LDA gives ZnSnSCl₂ (space group No. 63) (remark: doubtful: it includes the strain energy of another functional's geometry) a ΔEf of -0.99 eV per atom.

r²SCAN predicts that FeRu2Ni2Cu (space group C2) (remark: not the ground state; doubtful) has a ΔEf of 0.20 eV per atom.

r2SCAN+SOC gives a neutral missing Ga atom (v(Ga)) in Ti₄GaC₂ (space group No. 63) (42 atoms/cell) an electronic DOS in a window of about ±0.4 eV centered on the Fermi energy of 0.549 states/eV per atom.

GGA-PBEsol predicts that a (10-11) film of MgAg3Ga3 (about 13 Å thick (on the ordered crystal's own axes)) (remark: doubtful) has an electronic DOS in a window of about ±0.2 eV centered on the Fermi energy of 0.272 states/eV per atom.

HSE06 predicts that CaMnRuSi2 (space group I-4m2) has an electronic DOS in a window of about ±0.4 eV centered on the Fermi energy of 0.328 states/eV per atom, a spin polarization near EF of -14.52 % and a maximum site-projected spin moment of 3.689 μ_B.

GGA-PBEsol predicts that CuIn₂AsS₂ (space group No. 119) has a C44 of 32.53 GPa, a Poisson's ratio (Voigt–Reuss–Hill average) of 0.335, a longitudinal sound velocity vl (polycrystalline) of 4.409 km s⁻¹, a transverse sound velocity vt of the polycrystalline aggregate of 2.197 km s⁻¹ and a Debye temperature derived from elastic moduli of 257.7 K.

HSE06 predicts that CeSF (space group P4/nmm) (remark: doubtful: the run may have ended in a false, metastable or unconverged electronic or spin state) has a computed band gap Eg of 0.00 eV. Experimentally, it has an optical gap of 2.08 eV (at an unstated temperature, by optical spectroscopy).

GGA-PBEsol gives AgAlS₂ (silver aluminium sulfide) (space group No. 156) a C44 of 24.21 GPa, a Poisson's ratio (Voigt–Reuss–Hill average) of 0.322, a longitudinal sound velocity vl (polycrystalline) of 5.426 km s⁻¹, a transverse sound velocity vt of the polycrystalline aggregate of 2.779 km s⁻¹ and a Debye temperature derived from elastic moduli of 354.3 K.